Within optPBE-vdW, FeB₂ (Pmmn) is found to have a formation energy from the elements of -0.24 eV/atom.
Within r2SCAN, Ba₂SrO₃ (C2/m) (ordered variant in C2/m) is found to have a formation energy from the elements of -2.86 eV/atom.
Within LDA, Y₂Ga₂Sn₂N (I4/mmm) (remark: doubtful: it includes the strain energy of another functional's geometry) is found to have a formation energy from the elements of -0.66 eV/atom.
Within PBEsol, InNi₂Al (P4/mmm) is found to have a formation energy from the elements of -0.40 eV/atom.
CaH₂ (P4₂/mnm) was studied in RPA@r2SCAN, where its formation energy from the elements equals -0.54 eV/atom. Measurements on CaH2 (Pnma) find a formation enthalpy of -189 kJ/mol, or -0.653 eV/atom (298.15 K).
Within rSCAN, Al₆P₄SbAs (C222) (remark: doubtful: it includes the strain energy of another functional's geometry) is found to have a formation energy from the elements of -0.62 eV/atom.
Sr₃NbFe₂O₉ (P3̄m1) was studied in optB86b-vdW (remark: doubtful: it includes the strain energy of another functional's geometry), where its formation energy from the elements equals -2.63 eV/atom.
Within PET-OMat-S (machine-learned potential), Ni₈As₂P (C2/m) is found to have a formation energy from the elements of -0.27 eV/atom.
Within MS1, La₂Y₃ScSe₉ (P3m1) (remark: doubtful: it includes the strain energy of another functional's geometry) is found to have a formation energy from the elements of -1.88 eV/atom.
Within PET-OMat-S (machine-learned potential), YNiIn (P6₃/mmc) is found to have a formation energy from the elements of -0.44 eV/atom.
Within PET-OMAD-S (machine-learned potential), Mg₃Zr₂TaZn₃Sn₃ (P1̄) (P1̄ site ordering, fraction of unlike pairs = 56%) is found to have a formation energy from the elements of -0.21 eV/atom.
PbSiOSe₂ (P2₁2₁2₁) was studied in r2SCAN, where its formation energy from the elements equals -1.29 eV/atom.
Within SevenNet-l3i5 (machine-learned potential), SnVPt₂Se₈ (P2/m) (remark: doubtful: it includes the strain energy of another functional's geometry) is found to have a formation energy from the elements of -0.39 eV/atom.
TaRh (P4/nmm) was studied in PBEsol, where its formation energy from the elements equals -0.40 eV/atom.
Ba₃ZnTaNbO₉ (P3m1) was studied in PBEsol, where its formation energy from the elements equals -2.91 eV/atom.
Within r2SCAN, Sc₄InGaC₂ (R3̄m) is found to have a formation energy from the elements of -0.70 eV/atom.
Li2PtCl6 (Fm-3m) was studied in rSCAN (remark: doubtful: it includes the strain energy of another functional's geometry), where its formation energy from the elements equals -1.10 eV/atom.
Ni₂CuAl (P4/mmm) was studied in HSE06, where its formation energy from the elements equals -0.39 eV/atom. As measured, Ni2CuAl (alloy, Pm-3m) has a formation enthalpy of -155.6 kJ/mol, or -0.4032 eV/atom (high-temperature direct reaction calorimetry).
Ni₃PO₇ (R3m) was studied in PBEsol (remark: not the ground state; doubtful), where its formation energy from the elements equals -1.14 eV/atom.
HfAu₂ (I4/mmm) was studied in PET-OMAD-S (machine-learned potential), where its formation energy from the elements equals -0.62 eV/atom.
Within PET-MAD-S 1.6 (machine-learned potential), Cu2ZnGeSe4 (Aem2) is found to have a formation energy from the elements of -0.44 eV/atom.
Within PBEsol, ScAgSe₂ (P4̄2₁m) is found to have a formation energy from the elements of -1.08 eV/atom.
Within BEEF-vdW, Pd₅NiSi₆ (C2/m) (remark: doubtful: it includes the strain energy of another functional's geometry) is found to have a formation energy from the elements of -0.18 eV/atom.
Within PBEsol, Hf3Al (Pm-3n) is found to have a formation energy from the elements of -0.16 eV/atom.